{"compound": "cubic HfMoNiTi", "space_group": "F-43m, cubic", "method": "PBEsol", "K_0 [GPa]": 175}
{"compound": "InS", "space_group": "R-3m", "method": "LDA", "calculated VBM–CBM gap [eV]": 0.54, "lab value": "InS (β, orthorhombic, Pnnm): band gap 2.07 eV (indirect)"}
{"compound": "tetragonal Ge2LaO8Ta", "space_group": "I-4m2, tetragonal", "method": "PBEsol", "static k value": 16.9}
{"compound": "orthorhombic K2Mg3P4Pb", "space_group": "C222, orthorhombic", "method": "PBEsol", "remark": "doubtful: the gap is so narrow that the bands may be inverted", "conduction-band effective mass [mₑ]": 0.23}
{"compound": "cubic GaNiPdSc", "space_group": "F-43m, cubic", "method": "PBEsol", "remark": "without LO-TO splitting", "highest phonon wavenumber at q = 0 (without LO–TO splitting) [cm-1]": 255}
{"compound": "rhombohedral ordered Ga0.5Al0.5N", "space_group": "R3m, rhombohedral", "system": "at a pressure of 4 GPa", "method": "evGW0@r²SCAN", "calculated VBM–CBM gap [eV]": 4.68}
{"compound": "monoclinic Ba2BiO6Ta", "method": "r2SCAN", "calculated VBM–CBM gap [eV]": 2.84, "lab value": "Ba2BiO6Ta (R-3): band gap 3.2 eV (film, 40 nm, optical absorption)"}
{"compound": "trigonal Mg2P2Sr", "space_group": "P-3m1, trigonal", "method": "SOGGA", "mean atomic volume [Å³/atom]": 22.6}
{"compound": "Hf2MoAu", "space_group": "P4/mmm", "method": "PET-OMat-S (machine-learned potential)", "min. optical phonon freq. at Γ (imag. as negative) [cm-1]": 78.46}
{"compound": "tetragonal HfO4Sn", "space_group": "I41/amd, tetragonal", "method": "r²SCAN+D3(BJ)-ATM", "highest zone-center phonon frequency of the computed cell [cm-1]": 869.4}
{"compound": "tetragonal AgCd2Pt", "space_group": "P4/mmm, tetragonal", "method": "optB88-vdW", "heat of formation [eV per atom]": -0.18}
{"compound": "tetragonal ordered In0.4Al0.6N", "space_group": "I-4m2, tetragonal", "system": "lattice parameters set to In2Ga3N5 values", "method": "TM", "calculated VBM–CBM gap [eV]": 0.88}
{"compound": "trigonal C6HfTi5", "space_group": "P-3m1, trigonal", "method": "PET-OMat-S (machine-learned potential)", "remark": "without LO-TO splitting", "highest phonon wavenumber at q = 0 (without LO–TO splitting) [cm-1]": 703}
{"compound": "B11 TiAg", "space_group": "P4/nmm", "system": "+2.4% uniaxial strain along [110], other dimensions held", "method": "BEEF-vdW", "DOS within ~0.2 eV of E_F [states/eV per atom]": 0.525, "mean Fermi speed [10⁵ m/s]": 3.657, "ΔE vs. the undeformed cell [meV per atom]": 3.118, "σ (uniaxial, tension positive) [GPa]": 2.872}
{"compound": "rhombohedral CdPb3S2Se2", "space_group": "R3m, rhombohedral", "method": "r2SCAN", "remark": "without LO-TO splitting", "highest phonon wavenumber at q = 0 (without LO–TO splitting) [cm-1]": 234}
{"compound": "HfZr2S2Se4", "space_group": "P3m1", "system": "at 3 GPa", "method": "r²SCAN+D3(BJ)", "cell parameter a [angstrom]": 3.684, "lattice constant c [angstrom]": 17.42, "density [g/cm3]": 6.009, "mean nearest-neighbour (NN) spacing [angstrom]": 2.606, "minimum first-shell distance around Zr [angstrom]": 2.544, "maximum first-shell Zr–neighbour separation r_max [angstrom]": 2.672}
{"compound": "tetragonal ordered In0.4Ga0.2Al0.4N", "space_group": "I-4m2, tetragonal", "method": "LDA", "calculated VBM–CBM gap [eV]": 1.06}
{"compound": "MgZnSe2", "space_group": "Cm", "method": "r2SCAN", "calculated VBM–CBM gap [eV]": 2.51}
{"compound": "cubic AgAlGaRu", "space_group": "F-43m, cubic", "method": "MACE-MPA-0 (machine-learned potential)", "mean atomic volume [Å³/atom]": 14.6}
{"compound": "Ge4S2SeTe", "space_group": "Cm", "system": "at 2 GPa", "method": "r2SCAN", "remark": "without LO-TO splitting", "highest phonon wavenumber at q = 0 (without LO–TO splitting) [cm-1]": 275}
{"compound": "rhombohedral BrCsI2", "space_group": "R-3m, rhombohedral", "method": "PBEsol", "K_0 [GPa]": 9}
{"compound": "tetragonal As2RhRuY", "space_group": "I-4m2, tetragonal", "method": "PBEsol", "density [g/cm3]": 8.633, "mean nearest-neighbour (NN) spacing [angstrom]": 2.568, "cell parameter a [angstrom]": 4.061, "lattice constant c [angstrom]": 10.33, "⟨d⟩ from the Y site to its 16 NNs [angstrom]": 3.209}
{"compound": "orthorhombic NbSi8W3", "space_group": "Pmmm, orthorhombic", "method": "HSE12s", "mean atomic volume [Å³/atom]": 13.5}
{"compound": "monoclinic AsBa4FSe2", "space_group": "P2/m, monoclinic", "method": "r2SCAN", "remark": "doubtful", "conduction-band effective mass [mₑ]": 0.42}
{"compound": "orthorhombic B2NP", "space_group": "Pmn21, orthorhombic", "system": "uniaxial strain ∥ [010]: -0.75%", "method": "r²SCAN0", "calculated minimum direct band gap [eV]": 2.483}
{"compound": "InAlO3", "space_group": "R3m", "method": "LDA", "conduction-band effective mass [mₑ]": 0.27}
{"compound": "WGe", "space_group": "P213", "system": "-3% uniaxial strain along [111]", "method": "r2SCAN", "mean atomic volume [Å³/atom]": 15.1}
{"compound": "wurtzite AlP", "space_group": "P63mc", "system": "-1% biaxial strain in the (0001) plane", "method": "PET-OMat-S (machine-learned potential)", "mean atomic volume [Å³/atom]": 20.6}
{"compound": "perovskite lanthanum scandium oxide", "system": "-0.8% (001) biaxial strain", "method": "SevenNet-0 (machine-learned potential)", "ΔE vs. the undeformed cell [meV per atom]": 1.330, "mean biaxial stress (tension positive) [GPa]": -1.969}
{"compound": "tetragonal CuIr2Zr", "space_group": "P4/mmm, tetragonal", "method": "PBEsol", "DOS within ~0.2 eV of E_F [states/eV per atom]": 0.781, "mean Fermi speed [10⁵ m/s]": 3.316, "VRH shear modulus G [GPa]": 109.5, "aggregate Young's modulus Y (VRH) [GPa]": 285.4, "C11 [GPa]": 357.0, "C12 [GPa]": 172.0}
{"compound": "tetragonal AgAlMg2Se4", "space_group": "I-42m, tetragonal", "system": "under biaxial strain of +2.4% in the (001) plane, other dimensions fixed", "method": "PBEsol", "static k value": 8.6}
{"compound": "rhombohedral Ga5In2P6Sb", "space_group": "R3m, rhombohedral", "method": "PBEsol", "mean atomic volume [Å³/atom]": 22.7}